Ba2Ca(HPO4)2(H2PO4)2 (P21/c): calculated and measured properties

### Volume
| source | value | notes |
|---|---|---|
| DFT (r2SCAN) | 11.76 Å³/atom | calculated |
| measured | 11.74 Å³/atom | 293 K, diffraction |